Within LDA, TaSnS3Se [P3m1] is found to have a density of states within about 0.2 eV of the Fermi energy of 0.361 states/eV per atom.
FeNiO2 [C2/m] was studied in SCAN (remark: doubtful: the average over energy may be far from the value at the Fermi level itself, and can even change the other way), where its density of states within about 0.4 eV of the Fermi energy equals 0.455 states/eV per atom.
Within PBEsol, SbFeO3 [R3c] (shear strain of +1.5% between the [11-20] and [0001] directions) is found to have a ⟨dNN⟩ of 1.952 Å, a shortest bond length from O to its first coordination sphere of 1.918 Å and a longest O bond length in the first coordination shell of 2.168 Å.
Within PET-OMat-S (machine-learned potential), In2GaAlAs4 [Pmm2] (+1.5% (100) biaxial strain) is found to have a V/N of 27 Å^3/atom.
Within PBEsol, ordered In1.5Ga0.5O3 [R32] is found to have an electron band mass of 0.16 m0.
tetragonal LiInO2 (pressurized to 5 GPa) was studied in rSCAN, where its electron band mass equals 0.33 m0.
Measurements on unstrained Ni3Fe (Pm-3m) find a volume of 11.14 Å³/atom (diffraction). Within MACE-MPA-0 (machine-learned potential), Ni3Fe [R-3m] (+1% uniaxial strain along [11-20]) is found to have a V/N of 11 Å^3/atom.
ordered W0.5Mo0.5Ru3 [P-6m2] (ε_biax = +3% in the (0001) plane, all other strains zero) was studied in LDA, where its density of states within about 0.2 eV of the Fermi energy equals 1.062 states/eV per atom.